{"compound": "N12 P6 S1 Zn4", "space_group": "I-43m, #217", "system": "ion: Ag, by: interstitial", "method": "the learned potential PET-MAD (on structures that it relaxed and DFT didn't)", "ML-potential diffusion barrier for interstitial Ag [eV]": 2.42, "ML-potential 3D percolation barrier for interstitial Ag migration [eV]": 2.42}
{"compound": "lead chloride iodide", "space_group": "P4/nmm, #129", "method": "r2SCAN+rVV10", "volume per atom [Å³/atom]": 30}
{"compound": "Br2 Ge1 Sc2", "space_group": "R-3m, #166", "method": "QSGW", "minimum direct band gap (QSGW) [eV]": 1.27}
{"compound": "Br2 Cl4 K2 Zr1", "space_group": "P4/mnc, #128", "method": "r2SCAN+rVV10", "E_f [eV/atom]": -2.1}
{"compound": "solute Hf in host Cu (T = 175 °C, −1.5 GPa applied)", "method": "PBEsol", "remark": "positive pressure is hydrostatic tension", "solute–vacancy binding energy [eV]": 0.257, "solute–vacancy exchange migration energy Em [eV]": 0.266, "solute relaxation volume Ω_rel [Å^3]": 10.5}
{"compound": "Ba2 Cl1 Cu1 O2(10-14) surface", "space_group": "R-3m, #166", "method": "r2SCAN+rVV10", "surface formation energy [J m⁻²]": 0.5}
{"compound": "Cs4 Ge1 O4", "space_group": "C2/c, #15", "method": "B3LYP", "computed band gap Eg [eV]": 4.2}
{"compound": "Y3Ni2PdTl3", "space_group": "P-62m", "method": "r2SCAN", "volume per atom [Å³/atom]": 21}
{"compound": "Au1 Gd1 Ni4", "space_group": "F-43m, #216", "method": "r2SCAN", "volume per atom [Å³/atom]": 14}
{"compound": "lanthanum diantimonide", "space_group": "I4/mmm, #139", "method": "PBE", "volume per atom [Å³/atom]": 35}
{"compound": "ATS-structured BPO4 at a temperature of 280 K and a pressure of 2 bar", "method": "PBE-D3(BJ)", "energy with respect to the quartz polymorph [kJ/mol per T]": 2.84}
{"compound": "3R-MoS2", "space_group": "R3m", "experiment": "MoS2 (P63/mmc): formation enthalpy = -276 kJ/mol, or -0.954 eV/atom", "method": "r2SCAN+D4", "E_f [eV/atom]": -1.0}
{"compound": "BaNi2Ge2", "space_group": "I4/mmm", "system": "(001) surface, no spin", "method": "r2SCAN+rVV10", "electron work function [eV]": 1.5}
{"compound": "BaAu2", "space_group": "P6/mmm", "experiment": "volume = 27.44 Å³/atom (diffraction)", "method": "r2SCAN+rVV10", "volume per atom [Å³/atom]": 28}
{"compound": "Np2NiC2", "space_group": "I4/mmm", "system": "(110) surface", "method": "RPBE", "N adsorption energy (RPBE) [eV]": -0.85}
{"compound": "zinc-doped GaAs with a dopant concentration of 10^18.7 cm⁻³, annealed at 550 °C after growth at 1000 °C, an anion share of 0.8 and a hydrogen partial pressure of 10^−1 bar", "method": "Our DFT code (r2SCAN)", "log10 of the p-type carrier density in 1/cm³": 18.70, "acceptor ionization energy [eV]": 0.0222, "supersaturation Δμ [eV]": -1.12}
{"compound": "Au1 Ga1 Pt2(001) surface", "space_group": "P2/m, #10", "method": "r2SCAN", "electron work function [eV]": 5.2}
{"compound": "Co1 Dy1 Ge3", "space_group": "I4mm, #107", "method": "r2SCAN", "E_f [eV/atom]": -0.5}
{"compound": "Rb2B9C2N7", "space_group": "Cmcm", "method": "r2SCAN", "net magnetization [μB/atom]": 0.0}
{"compound": "Ba1 Rh1", "space_group": "Cmcm, #63", "method": "PBE", "volume per atom [Å³/atom]": 31}
{"compound": "calcium magnesium metasilicate", "space_group": "P-1, #2", "experiment": "CaMgSi2O6 (diopside, C2/c): formation enthalpy = -765.4 kcal/mol (298 K)", "method": "r2SCAN", "E_f [eV/atom]": -3.2}
{"compound": "HfCl", "space_group": "R-3m", "method": "r2SCAN+rVV10", "volume per atom [Å³/atom]": 22}
{"compound": "B4 Ta1 W2", "space_group": "Immm, #71", "method": "r2SCAN", "volume per atom [Å³/atom]": 10}
{"compound": "EuHfN2", "space_group": "R-3m", "system": "(0001) surface", "method": "RPBE", "C adsorption energy (RPBE) [eV]": 3.25}
{"compound": "A15 Ti3Hg(210) surface", "space_group": "Pm-3n, #223", "method": "r2SCAN+rVV10", "surface formation energy [J m⁻²]": 2.4}
{"compound": "magnesium-doped GaP containing 45 mol% GaAs, with a dopant concentration of 10^18.5 cm⁻³, after growth in 10^−2 bar of hydrogen at 1000 °C and anion share 0.78 followed by annealing at 500 °C", "method": "VASP (PBEsol with hybrid band edges)", "log10 of the p-type carrier density in 1/cm³": 18.46, "log10 of the solubility limit in cm⁻³": 18.86, "supersaturation Δμ [eV]": -0.176}
{"compound": "iridium ditelluride", "space_group": "Pnma, #62", "method": "r2SCAN", "net magnetization [μB/atom]": 0.0}
{"compound": "sodium-doped SnSe with a dopant concentration of 10^19 cm⁻³, grown at 450 °C and anion share 1", "method": "HSE (33% exact exchange) defect energies in mass action", "log10 of the p-type carrier density in 1/cm³": 19.10, "decimal logarithm of the compensation charge density in cm⁻³": 14.26, "supersaturation Δμ [eV]": -0.114}
{"compound": "Si–O–Si(O) dimer capped with bromine on the left and hydrogen on the right", "method": "VASP (PBE, half hole)", "O 1s chemical shift [eV]": -0.88, "Si 2p binding energy shift of the left atom [eV]": 1.62}
{"compound": "Ba1 La5 Sb3", "space_group": "I4/mmm, #139", "method": "PBE", "density [g/cm³]": 6.38, "signed distance to the hull of all other phases (positive above) [meV atom⁻¹]": 18, "cohesive energy per atom [eV/atom]": 4.35, "DOS at the Fermi level [per eV per atom]": 1.33}
{"compound": "B14 Ta6 Zr1", "space_group": "P6/m, #175", "method": "r2SCAN", "computed band gap Eg [eV]": 0.0}
{"compound": "Ac1 Be1 Ge1", "space_group": "P-6m2, #187", "method": "r2SCAN", "volume per atom [Å³/atom]": 23}